Simulation summary

TiIr₃Al₂ (P4/mmm) by a learned potential, Reuss's bound at 300 K, on a structure that the potential relaxed and DFT didn't => Reuss bulk modulus at 300 K by a learned potential 237.3 GPa
Ag₄HgGe₂S₇ (Cc) by a learned potential, Reuss's bound at 300 K, on a structure that the potential relaxed and DFT didn't => Reuss bulk modulus at 300 K by a learned potential 51.3 GPa
Nowotny–Juza lithium zinc arsenide by a learned potential, Reuss's bound at 300 K, on a structure that the potential relaxed and DFT didn't => Reuss bulk modulus at 300 K by a learned potential 58.8 GPa
ZrGe2 (Cmcm) by a learned potential, Reuss's bound at 300 K, on a structure that the potential relaxed and DFT didn't => Reuss bulk modulus at 300 K by a learned potential 114.1 GPa
PtAu₇ (Fm3̄m) by a learned potential, Reuss's bound at 300 K, on a structure that the potential relaxed and DFT didn't => Reuss bulk modulus at 300 K by a learned potential 181.3 GPa
MnNi₃ (Pm3̄m) by a learned potential, Reuss's bound at 300 K, on a structure that the potential relaxed and DFT didn't => Reuss bulk modulus at 300 K by a learned potential 158.7 GPa
Na₄GeO₄ (sodium orthogermanate) (P1̄) by a learned potential, Reuss's bound at 300 K, on a structure that the potential relaxed and DFT didn't => Reuss bulk modulus at 300 K by a learned potential 55.6 GPa
V₃Ni₇ (C2/m) by a learned potential, Reuss's bound at 300 K, on a structure that the potential relaxed and DFT didn't => Reuss bulk modulus at 300 K by a learned potential 198.5 GPa
CaNiN (calcium nickel nitride) (P4₂/mmc) by a learned potential, Reuss's bound at 300 K, on a structure that the potential relaxed and DFT didn't => Reuss bulk modulus at 300 K by a learned potential 101.3 GPa
NdVO₃ (P2₁/m) by a learned potential, Reuss's bound at 300 K, on a structure that the potential relaxed and DFT didn't => Reuss bulk modulus at 300 K by a learned potential 187.3 GPa
zircon-type ZrSiO₄ by a learned potential, Reuss's bound at 300 K, on a structure that the potential relaxed and DFT didn't => Reuss bulk modulus at 300 K by a learned potential 227.7 GPa; vs observed: bulk modulus 224.5 GPa (single crystal, isothermal)
Cu2SiS3 (Cc) by a learned potential, Reuss's bound at 300 K, on a structure that the potential relaxed and DFT didn't => Reuss bulk modulus at 300 K by a learned potential 81.0 GPa
Ti₂Ni₃Cu₃ (R32) by a learned potential, Reuss's bound at 300 K, on a structure that the potential relaxed and DFT didn't => Reuss bulk modulus at 300 K by a learned potential 153.6 GPa
Y₂GeS (I4₁/amd) by a learned potential, Reuss's bound at 300 K, on a structure that the potential relaxed and DFT didn't => Reuss bulk modulus at 300 K by a learned potential 78.8 GPa